We ran r2SCAN on VFe₅Al₂ (I4/mmm) and found that its total magnetic moment per atom is 1.35 μB/atom. We ran r2SCAN on Pd₂Se₃ (R3̄c) and found that its average atomic basin volume of palladium from Bader analysis is 16.4 Å^3 and its average atomic basin volume of selenium from Bader analysis is 23.1 Å^3. We ran r2SCAN on ScZrRuGa (P4mm) and found that its resistivity × MFP, worst axis is 41.6 ×10⁻¹⁶ Ω m². We ran r2SCAN on YFe8Al4 (I4/mmm) and found that its width of the energy range where the principal components of Re ε differ in sign is 0.00 eV and its absorptive part ε2 of the interband dielectric function averaged from 800 to 2500 nm is 53. When Ti₂Mn (I4/mmm) is calculated with r2SCAN, the Mn quadrupolar coupling magnitude is 4.81 MHz and the highest Mn NQR frequency is 1.44 MHz. When recoil-free γ-ray resonance absorption by tin-119 in Ba₂Mg₃AuSn₄ (P4̄m2) is calculated with r2SCAN, the ⟨δ⟩ relative to CaSnO₃ or SnO₂ is 2.06 mm/s. When SrZn4 (I4/mmm) is calculated with r2SCAN, the unscreened plasma frequency is 6.08 eV, the root-mean-square Fermi velocity is 7.79 ×10⁵ m/s, the interconnect figure of merit ρλ is 11.0 ×10⁻¹⁶ Ω m², the lowest Drude plasma frequency is 5.69 eV, the max. plasma freq. is 6.27 eV and the resistivity–mean free path product along the best axis is 9.95 ×10⁻¹⁶ Ω m². When RbMnAs (P4/nmm) is calculated with r²SCAN+rVV10, the cell volume per atom is 26.0 Å3/atom. In experiments on RbMnAs (P4/nmm), the volume is 26.02 Å³/atom (diffraction).